DD-r²SCANH gives BaScGeF in P4/nmm, no. 129 (under biaxial strain of +2% in the (110) plane) a calculated minimum direct band gap of 1.658 eV.
SCAN gives InGa4AlN6 in P3m1, no. 156 a calculated minimum direct band gap of 1.408 eV.
HSE06 hybrid DFT gives Na2Ag3Br5 in C2/m, no. 12 a calculated minimum direct band gap of 2.986 eV.
PBE0+SOC gives Rb2PdS2 in Immm a calculated minimum direct band gap of 3.562 eV.
DFT (PBEsol) gives GaSbO4 in C2/m a calculated minimum direct band gap of 1.546 eV.
HSE06 hybrid DFT predicts that ordered InP0.8Sb0.2 in Cm, no. 8 has a calculated minimum direct band gap of 0.737 eV.
HISS predicts that YCd2PO6 in R-3, no. 148 has a calculated minimum direct band gap of 4.755 eV, a hole effective mass (harmonic mean over directions) of 2.928 m_0, a Voigt–Reuss–Hill shear modulus of 93.98 GPa, an E_Hill of 245.0 GPa, a Poisson's ratio (Voigt–Reuss–Hill average) of 0.303 and a vL (polycrystal) of 7.071 km s⁻¹.
r2SCAN meta-GGA predicts that Ba2AlTaO6 in Fm-3m, no. 225 (+1% strain applied along the [001] axis) has a calculated minimum direct band gap of 4.037 eV.
HSE06 hybrid DFT predicts that HfTiN2O in I4mm, no. 107 (under biaxial strain of +1.6% in the (110) plane) has a calculated minimum direct band gap of 2.411 eV.
HSE06 hybrid DFT predicts that palladinite (PdO) (+1% strain applied along the [001] axis) has a calculated minimum direct band gap of 0.918 eV, an E(ε) − E(0) of 1.070 meV per atom and an applied uniaxial stress (σ > 0 for tension) of 2.614 GPa. In experiments on unstrained PdO (P42/mmc), the band gap is 1.0 eV.
HSE06 hybrid DFT gives SiSn in P-6m2 (+2% biaxial strain in the (0001) plane) a calculated minimum direct band gap of 0.431 eV.
GW (G0W0 from r²SCAN) predicts that Mg5Hg2S6Se in Imm2 has a calculated minimum direct band gap of 1.875 eV.
HSE06 hybrid DFT predicts that Cd2HfSnO6 in R3, no. 146 (under biaxial strain of -1.5% in the (0001) plane) has a calculated minimum direct band gap of 3.713 eV.
HSE06 hybrid DFT gives ordered Rb0.8Li0.2I in R-3m, no. 166 a calculated minimum direct band gap of 4.645 eV.
DFT (PBEsol) predicts that PdHgF6 in R-3, no. 148 (fixed NiHgF6 cell) has a calculated minimum direct band gap of 1.722 eV.
HSE06 hybrid DFT predicts that Li2TlAsI6 in R-3, no. 148 has a calculated minimum direct band gap of 2.689 eV.
HSE06 hybrid DFT predicts that Mg6TiO8 in Fm-3m, no. 225 (+1.5% strain applied along the [001] axis) has a calculated minimum direct band gap of 5.578 eV, an E(ε) − E(0) of 1.370 meV per atom and an applied uniaxial stress (σ > 0 for tension) of 2.884 GPa.
RS-DDH predicts that zinc-blende GaN in F-43m, no. 216 (under biaxial strain of -2% in the (110) plane) has a calculated minimum direct band gap of 3.202 eV. Experimentally, unstrained GaN (zincblende, F-43m) has a band gap of 3.27 eV (direct).
HSE12s+SOC predicts that BiNbO4 in P2/c, no. 13 has a calculated minimum direct band gap of 3.197 eV and a hole effective mass (harmonic mean over directions) of 0.752 m_0. Experiment gives BiNbO4 (P-1) a band gap of 3.36 eV (powder, diffuse reflectance).
HISS gives ScNbO4 in Pnc2, no. 30 (fixed AlNbO4 cell) a calculated minimum direct band gap of 5.572 eV. In experiments on ScNbO4 (P2/c), the optical gap is 4.8 eV (from a fit with excitons, not a Tauc plot, at room temperature, by diffuse reflectance, on a powder).
HSE06 hybrid DFT predicts that Sr2BiNbO6 in R-3, no. 148 (fixed Ba2BiNbO6 cell) has a calculated minimum direct band gap of 3.300 eV.
DFT (PBEsol) predicts that SrAsH in R3m has a calculated minimum direct band gap of 1.493 eV.
r²SCANh predicts that NaGeAs in P6_3mc, no. 186 has a calculated minimum direct band gap of 1.400 eV.
HSE06 hybrid DFT predicts that ordered Cs0.5Rb0.5PF4 in C2, no. 5 (fixed CsRbAs2F8 cell) has a calculated minimum direct band gap of 6.243 eV.